Simulation summary

N₆TiZr₅ [Pmmm] by DFT (r2SCAN) -> lattice constant a 3.210 Å, lattice constant b 4.541 Å, lattice constant c 9.629 Å
Fe2PtNi9 [Cmmm], Al substituting for Ni (site 4 of 4), 5.56% Al by DFT (PBEsol) -> lattice constant a 5.017 Å, lattice constant b 15.00 Å, lattice constant c 3.530 Å, mean distance from the doped site to its 12 nearest neighbours 2.506 Å, change in volume per atom 0.873 %
MgZn3O4 [Amm2], La substituting for Mg, 1 in 4 by DFT (PBEsol) -> lattice constant a 3.336 Å, lattice constant b 7.800 Å, lattice constant c 7.939 Å, mean distance from the doped site to its 4 nearest neighbours 2.265 Å, change in volume per atom 4.247 %
SSb₄SeTe₄ [Cm] by PBE+D3(BJ) -> lattice constant a 19.48 Å, lattice constant b 4.168 Å, lattice constant c 7.216 Å, density 6.335 g/cm³, mean distance to the nearest neighbour 2.899 Å, β of the conventional cell 97.14 °
Ga₃InSb₄ [R3m], Hg substituting for Ga (HgGa) (site 2 of 3), 1/12 substitution by DFT-LDA -> lattice constant a 4.351 Å, lattice constant c 42.96 Å, mean distance from the doped site to its 4 nearest neighbours 2.713 Å, change in volume per atom 0.750 %
Sn3Ge4Si3 [Cm] by DFT (r2SCAN) -> lattice constant a 13.71 Å, lattice constant b 4.162 Å, lattice constant c 10.14 Å
S₄TiV [P2/m] by PBE+D3(BJ) -> lattice constant a 5.555 Å, lattice constant b 3.239 Å, lattice constant c 5.620 Å, density 3.729 g/cm³, mean distance to the nearest neighbour 2.358 Å, β of the conventional cell 90.02 °
alpha-PbO [P4/nmm], under -1.5% of biaxial strain in the (001) plane by rev-vdW-DF2 -> lattice constant a 3.970 Å, lattice constant c 5.163 Å; vs measured: unstrained PbO (red, B10 type, P4/nmm): a = 3.99, c = 5.02 Å
rock-salt titanium monocarbide by DFT (PBEsol) -> lattice constant a 4.293 Å, density 5.026 g/cm³, mean distance to the nearest neighbour 2.147 Å, mean distance from C to its 6 nearest neighbours 2.147 Å; vs measured: a = 4.326 Å (polycrystal, X-ray diffraction), density = 4.92 g/cm³ (face centered cubic)
C₅Ta₄Zr [R-3m] by DFT (PBE) -> lattice constant a 3.195 Å, lattice constant c 39.18 Å
Al₄AsP₃ [R3m], Ga substituting for Al (GaAl) (site 3 of 4), 1/16 substitution by DFT (PBE) -> lattice constant a 3.933 Å, lattice constant c 38.52 Å, mean distance from the doped site to its 4 nearest neighbours 2.403 Å, change in volume per atom 0.025 %
Sn2Ge5Si [P3m1] by DFT (PBEsol) -> lattice constant a 4.142 Å, lattice constant c 13.64 Å
AlIn₂O₆Sc [P-6m2], F substituting for O (FO) (next to 3 Al), 1/18 substitution by DFT (r2SCAN) -> lattice constant a 3.408 Å, lattice constant c 12.05 Å, mean distance from the doped site to its 3 nearest neighbours 2.109 Å, change in volume per atom 2.549 %
As₂Cu [Pnnm] by DFT (PBE) -> lattice constant a 4.743 Å, lattice constant b 6.047 Å, lattice constant c 3.855 Å, density 6.410 g/cm³, mean distance to the nearest neighbour 2.469 Å, shortest distance between two atoms 2.469 Å; vs measured: As2Cu (paxite, P21/c): density = 5.97 g/cm³ (calculated from X-ray cell)
CdHgSSe [R3m], As substituting for Se (AsSe), dopant: As, 14.3% by DFT (PBE) -> lattice constant a 4.305 Å, lattice constant c 21.20 Å, mean distance from the doped site to its 4 nearest neighbours 2.607 Å, change in volume per atom -0.135 %
Al₂As₄Ga₃Sb [Imm2] by DFT (PBE) -> lattice constant a 4.131 Å, lattice constant b 4.134 Å, lattice constant c 29.10 Å